When TaNO (C2/m) is measured, the band gap is 2.03 eV (powder, optical).
Task: estimate the DFT-HSE06 result for γ-TaNO.
Answer: computed maximum gap around the Fermi energy 3.426 eV and computed energy gap between occupied and unoccupied states 3.426 eV

Q: What does DFT-r2SCAN give for a Sn-on-As substitution (SnAs) (site 2 of 3) in SrPt4As6 in C2/c, monoclinic (1 in 24)?
A: The energy of substitution is 1.19 eV.